Task: estimate the PET-OMAD-S (machine-learned potential) result for HfVN2 (P-6m2).
Answer: lowest optical phonon frequency at Γ (imaginary shown as negative) 168.9 1/cm

Q: What does HSE give for Li2VNbO6 (R-3) (on the lattice of Li2TaNbO6)?
A: The calculated energy gap is 2.21 eV.

Task: estimate the PET-OMAD-S (machine-learned potential) result for an isolated sheet of GeBiSbTe4 (in-plane strain: +1%, biaxial).
Answer: lowest optical phonon frequency at Γ (imaginary shown as negative) 29.77 1/cm

Task: estimate the GGA-PBE result for ordered Zr0.5Ti0.5Si0.5Ge0.5 (Pmm2).
Answer: enthalpy of formation -0.53 eV atom⁻¹

Q: What does r²SCAN give for Pb2ZrHfO6 (R3m) (+1.6% uniaxial strain along [0001]) (remark: doubtful)?
A: The minimum first-shell distance around Pb is 2.434 angstrom and the distance from lead to the furthest atom in its first coordination sphere is 2.445 angstrom.

Q: What does LDA give for ordered SnSe0.5Te0.5 (C2/m) (remark: doubtful: the gap is so narrow that the bands may be crossed or inverted)?
A: The calculated minimum vertical band gap is 0.256 eV.

Task: estimate the GGA-PBEsol result for K4PtNiH4 (P4/mmm) (-1% [110] uniaxial strain).
Answer: E_strain 0.309 meV per atom and uniaxial normal stress (compression negative) -0.429 GPa

Q: What does LDA give for Ti2S3O (Amm2) (+1.6% [010] uniaxial strain)?
A: The cell volume per atom is 15.9 Å3/atom.

Task: estimate the GGA-PBE result for Ir3VO8 (Cmmm).
Answer: theoretical density 9.725 g/cm³, average nearest-neighbor distance 1.954 angstrom, a 6.422 angstrom, lattice parameter b 6.427 angstrom, length of lattice vector c 6.251 angstrom and average nearest-neighbor distance at the 6-coordinate Ir site 2.004 angstrom

Q: What does GGA-PBE give for Sr2FeVO6 (P4/mmm)?
A: The magnetization M is 0.30 μ_B/atom.

Task: estimate the PBE+D3 result for wurtzite aluminium arsenide.
Answer: cell volume per atom 23.2 Å3/atom
As measured, AlAs (F-43m) has a volume of 22.67 Å³/atom (diffraction).

Q: What does GGA-PBE give for TiNb2N3 (P-3m1) (in the ZrNb2N3 lattice)?
A: The calculated energy gap is 0.00 eV.

Task: estimate the r²SCAN result for Ta (Im-3m).
Answer: cell volume per atom 18.1 Å3/atom
In the lab, it shows a volume of 18.01 Å³/atom (diffraction).

Task: estimate the GGA-PBE result for Ga2AlN3 (P3m1) (remark: without LO-TO splitting).
Answer: maximum zone-center phonon frequency (no LO-TO splitting) 728 1/cm

Q: What does HSE03 give for ordered Ge0.25Si0.75 (R3m) ((0001) plane strained biaxially by +2%, remaining dimensions unchanged)?
A: The calculated energy gap is 0.90 eV.

Task: estimate the GGA-PBE result for a sheet of GaTe (+2.4% biaxial strain in its plane).
Answer: VBM depth below vacuum 5.20 eV

Task: estimate the MACE-MPA-0+D3(BJ) (machine-learned potential) result for CdAl2Te4 (Fd-3m) (remark: without LO-TO splitting).
Answer: maximum zone-center phonon frequency (no LO-TO splitting) 304 1/cm

Task: estimate the GGA-PBE result for 4H-zinc(II) sulfide (P63mc).
Answer: enthalpy of formation -0.80 eV atom⁻¹
As measured, ZnS (sphalerite, F-43m) has a formation enthalpy of -205.98 kJ/mol (298.15 K).

Q: What does PET-OMat-S+D3(BJ) (machine-learned potential) give for Sb2Se2Te (R-3m) (+2% isotropic strain within the (0001) plane)?
A: The lowest optical phonon frequency at Γ (imaginary shown as negative) is 63.62 1/cm.

Q: What does GGA-PBEsol give for AgHgAsTe3 (Cc) (remark: doubtful)?
A: The directionally averaged hole effective mass (harmonic mean) is 0.278 mₑ.

Q: What does GGA-PBEsol give for Ba3HfNb2O9 (P4/mmm) (3 GPa)?
A: The a is 4.080 angstrom, the length of lattice vector c is 12.28 angstrom, the theoretical density is 7.476 g/cm³, the average nearest-neighbor distance is 2.204 angstrom and the average nearest-neighbor distance at the 6-coordinate Nb site is 2.037 angstrom.

Task: estimate the PET-OMAD-S (machine-learned potential) result for ordered AlP0.5As0.5 (R3m) (+1.5% [0001] uniaxial strain).
Answer: cell volume per atom 21.8 Å3/atom

Task: estimate the GGA-PBEsol result for SnHfO4 (Cmmm).
Answer: lowest optical phonon frequency at Γ (imaginary shown as negative) 119.2 1/cm, mean clamped-ion dielectric constant 4.523 and polarization-averaged long-wavelength refractive index 2.127

Q: What does vdW-DF-C09 give for In2GaSb3 (P-3m1) (remark: doubtful: it includes the strain energy of another functional's geometry)?
A: The enthalpy of formation is 0.02 eV atom⁻¹.

Q: What does MACE-MPA-0 (machine-learned potential) give for AuNi2SbO4 (P2/m) (remark: without LO-TO splitting)?
A: The maximum zone-center phonon frequency (no LO-TO splitting) is 437 1/cm.

Q: What does HSEsol give for NaSr2SiI (P4mm)?
A: The calculated energy gap is 0.22 eV.

Q: What does vdW-DF2 give for NaAgLi2H8N4 (C2) (+1.2% uniaxial strain along [001])?
A: The directionally averaged hole effective mass (harmonic mean) is 1.764 mₑ.

Q: What does LDA give for ordered W0.5Mo0.5S1.75Se0.25 (Pm) (-1.5% isotropic strain within the (001) plane)?
A: The directionally averaged hole effective mass (harmonic mean) is 0.803 mₑ.

Task: estimate the PET-OMAD-S (machine-learned potential) result for TaWC2 (R-3m).
Answer: cell volume per atom 10.6 Å3/atom

Q: What does HSE06@PBE give for ordered PbS0.5Se0.5 (P4/nmm)?
A: The calculated energy gap is 0.67 eV.
Experiment gives PbS0.5Se0.5 (alloy, Fm-3m) a band gap of 0.33 eV (300 K).

Q: What does RPBE give for ordered Nb0.5Ta0.5 (Cmmm) (remark: doubtful: it includes the strain energy of another functional's geometry)?
A: The enthalpy of formation is 0.04 eV atom⁻¹.

Q: What does rVV10 give for ordered W0.5Mo0.5S0.5Te1.5 (P3m1) ([11-20]–[0001] shear strain: +2.4%) (remark: without LO-TO splitting)?
A: The maximum zone-center phonon frequency (no LO-TO splitting) is 360 1/cm.